* Nb2Ag (Cmmm): PBEsol volume 17.2 Å³ per atom
* Gd2S3-type yttria: r2SCAN volume 12.8 Å³ per atom [lab value: Y2O3 (Ia-3): volume 14.87 Å³/atom (diffraction)]
* bcc elemental silver: r2SCAN volume 17.5 Å³ per atom [lab value: Ag (Fm-3m): volume 17.05 Å³/atom (293 K, diffraction)]
* tetragonal AgCuSO4 (I-4): PBEsol volume 13.1 Å³ per atom
* tetragonal FePd3 (I4/mmm): MACE-MPA-0 (machine-learned potential) volume 14.8 Å³ per atom
* InGeP (P3m1): r2SCAN volume 24.8 Å³ per atom
* Ag3In2 (P-3m1): PET-OMat-S (machine-learned potential) volume 21.9 Å³ per atom
* orthorhombic NbCu6Al5 (Cmmm): r2SCAN volume 13.4 Å³ per atom
* orthorhombic ordered Si0.25Ge0.75 (Imm2): GFN1-xTB (tight binding) volume 23.7 Å³ per atom
* tetragonal CrZr2NbN4 (I-4m2), spin-unpolarized: PBEsol volume 10.6 Å³ per atom
* orthorhombic Mg3ZnSe3Te (Pmm2): MACE-MPA-0 (machine-learned potential) volume 27.9 Å³ per atom
* rhombohedral PdNi5Te6Se2 (R3m): SevenNet-0 (machine-learned potential) volume 21.5 Å³ per atom
* NiRu4Al5 (P3m1): PBEsol volume 13.7 Å³ per atom
* C31H16Br2N9 (P-1): PET-OMAD-S+D3(BJ) (machine-learned potential) volume 11.6 Å³ per atom [lab value: volume 12.22 Å³/atom (293 K, diffraction)]
* Pb3SnHgSe5 (R3m): PBEsol volume 26.8 Å³ per atom
* rhombohedral Pb2ScBiO6 (R-3): TPSS volume 14.4 Å³ per atom